Calculated properties

* CoCdF₄ in Cmmm, No. 65, +4.5% shear strain between [001] and [100]: DFT-PBEsol largest atomic spin magnetic moment 2.616 Bohr magnetons, energy relative to the unstrained structure 3.097 meV/atom, tangential stress 1.621 GPa
* MnBaSO₂ in P4/mmm, No. 123, on the lattice of SrMnSO2: DFT-PBE largest atomic spin magnetic moment 2.606 Bohr magnetons
* LaBi2FeO6 in R3, at 20 GPa: SCAN largest atomic spin magnetic moment 4.044 Bohr magnetons
* HfNb2TiO8 in Cmm2, -1.5% uniaxial strain along [001]: DFT (LDA) largest atomic spin magnetic moment 0.001 Bohr magnetons
* PtRuCo₆C₂ in P4/mmm, No. 123: DFT-PBEsol (remark: doubtful) largest atomic spin magnetic moment 1.130 Bohr magnetons
* InVSe4 in P21/c, spins ferromagnetic: hybrid DFT (HSE06) largest atomic spin magnetic moment 2.260 Bohr magnetons
* LiCoNbO4 in P4322: PBE+U largest atomic spin magnetic moment 2.690 Bohr magnetons
* VHfO₄ in P4̄m2, No. 115: DFT-PBEsol largest atomic spin magnetic moment 0.858 Bohr magnetons
* clinopyroxene FeCaSi₂O₆, +2% biaxial strain in the (100) plane, other dimensions held: DFT-PBEsol largest atomic spin magnetic moment 3.417 Bohr magnetons, energy relative to the unstrained structure 6.728 meV/atom, ⟨σ∥⟩ (tension positive) 4.702 GPa
* vanadium(III) oxide chloride in P2/c, No. 13: hybrid DFT (HSE06) largest atomic spin magnetic moment 1.794 Bohr magnetons [measured: ordered moment 1.3 μB (monoclinic low-temperature phase, P112/n, for V, 2 K, neutron powder diffraction)]
* BiFeSrBaO₆ in F4̄3m, No. 216, -0.5% uniaxial strain along [110]: DFT-PBEsol (remark: not the ground state) largest atomic spin magnetic moment 2.281 Bohr magnetons, energy relative to the unstrained structure -0.386 meV/atom, uniaxial stress (tension positive) 0.625 GPa
* NiO in Fm-3m: DFT (r2SCAN) (remark: not the ground state) largest atomic spin magnetic moment 1.695 Bohr magnetons [measured: ordered moment 1.77 μB (for Ni)]
* FeVP₂S₆ in C2, No. 5, -1% biaxial strain in the (001) plane: hybrid DFT (HSE06) largest atomic spin magnetic moment 3.444 Bohr magnetons
* TiMnO₂Br₂ in Pmm2, No. 25, +2% uniaxial strain along [100]: rev-vdW-DF2 largest atomic spin magnetic moment 4.313 Bohr magnetons, energy relative to the unstrained structure 2.632 meV/atom, uniaxial stress (tension positive) 2.336 GPa
* Mn3Sn in P63/mmc, +0.5% biaxial strain in the (0001) plane: DFT-PBEsol largest atomic spin magnetic moment 1.663 Bohr magnetons, energy relative to the unstrained structure 0.650 meV/atom, ⟨σ∥⟩ (tension positive) 1.715 GPa [measured: unstrained Mn3Sn (P63/mmc): ordered moment 3 μB (for Mn, by neutron diffraction)]
* CrLaO₂S in P4/mmm, No. 123, on the lattice of LaTiO2S: DFT-PBE (remark: doubtful) largest atomic spin magnetic moment 2.283 Bohr magnetons
* Zr2FeSe2S2 in Cm, -0.5% biaxial strain in the (001) plane: DFT (LDA) largest atomic spin magnetic moment 2.394 Bohr magnetons
* NiBeCsF₆ in Imma, No. 74: DFT (r2SCAN) largest atomic spin magnetic moment 2.180 Bohr magnetons
* HfFe₂BaO₆ in R3, No. 146, -2% biaxial strain in the (10-10) plane: DFT-PBE largest atomic spin magnetic moment 3.713 Bohr magnetons, energy relative to the unstrained structure 6.958 meV/atom, ⟨σ∥⟩ (tension positive) -4.358 GPa
* CoCrSi₆P₆ in P2₁, No. 4: DFT-PBE largest atomic spin magnetic moment 2.560 Bohr magnetons
* Co₂Os₄Mo₉ in Cmm2, No. 35: DFT-PBE largest atomic spin magnetic moment 0.000 Bohr magnetons
* MnCdSe₂ in Pm, No. 6, +1% biaxial strain in the (100) plane: mBJ largest atomic spin magnetic moment 4.257 Bohr magnetons
* MoCl3, sheet, +1.2% biaxial strain in its plane: HSE06@PBE largest atomic spin magnetic moment 0.776 Bohr magnetons
* Fe₃CuO₂F₆ in P2₁/c, No. 14: PBE+U largest atomic spin magnetic moment 4.310 Bohr magnetons